AlAsInSb in Pmm2
functional: HSE
calculated minimum direct energy gap: 0.590 eV

AlB3N4 in P-6m2, at 2 GPa
functional: GW (G0W0 from PBEsol)
calculated minimum direct energy gap: 4.067 eV

Cu2O in Pn-3m
functional: GW (G0W0 from LDA)
calculated minimum direct energy gap: 1.304 eV
experimental value: band gap = 2.2 eV (direct)

AlCl3 in R-3c
functional: GW (G0W0 from PBE)
calculated minimum direct energy gap: 5.405 eV

CdZn3O4 in Amm2, +0.5% biaxial strain in the (001) plane
functional: GGA-PBE
calculated minimum direct energy gap: 0.229 eV
experimental value: CdZn3O4 (alloy, P63mc): band gap = 2.46 eV (film, near-band-edge luminescence)

2H-SnS2 in P-3m1, -1% uniaxial strain along [11-20]
functional: GW (G0W0 from PBE)
calculated minimum direct energy gap: 2.560 eV
experimental value: unstrained SnS2 (CdI2 type (C6), P-3m1): smallest direct gap = 2.88 eV (direct transition, optical absorption)

1T-Se2Sn
functional: GGA-PBE
calculated minimum direct energy gap: 0.470 eV
experimental value: smallest direct gap = 1.97 eV (CdI2 type, single crystal, 77 K, allowed direct transitions, optical absorption edge)

Li8TiGeO8 in Amm2, on the lattice of Li8SiGeO8
functional: GGA-PBE
calculated minimum direct energy gap: 4.663 eV

Au2S3Si in Cc
functional: HSE06@PBE
calculated minimum direct energy gap: 2.214 eV

ZB AsGa
functional: LDA
calculated minimum direct energy gap: 0.491 eV
experimental value: band gap = 1.43 eV (bulk)

AlN in F-43m
functional: GGA-PBE
calculated minimum direct energy gap: 3.942 eV
experimental value: AlN (F-43m): smallest direct gap = 5.93 eV (film, spectroscopic ellipsometry)

MoSeTe in P-6m2, (0001) plane strained biaxially by +1%
functional: PBE+D3(BJ)
calculated minimum direct energy gap: 0.587 eV

AgBi2S3Br in P21/m, +1.2% uniaxial strain along [100]
functional: MS2
calculated minimum direct energy gap: 1.395 eV

BaCaO2 in P4/mmm, on the lattice of BaSrO2
functional: GGA-PBE
calculated minimum direct energy gap: 2.353 eV

rosiaite (O6PbSb2), at 6 GPa
functional: revPBE
calculated minimum direct energy gap: 2.419 eV

La2LuO6Y in P3m1, (0001) plane strained biaxially by -3%
functional: B3LYP
calculated minimum direct energy gap: 5.532 eV